DFT results

optPBE-vdW predicts that hexagonal zirconium iron germanide ZrFe<sub>6</sub>Ge<sub>6</sub> in P6/mmm (remark: not the ground state) has a N(E) within ~0.4 eV of E<sub>F</sub> of 0.998 states/eV per atom, a degree of spin polarisation around E<sub>F</sub> of -40.10 % and a maximum site-projected spin moment of 1.327 Bohr magnetons. When it is measured, the ordered moment is 1.96 μB (for Fe, 2 K, powder neutron diffraction).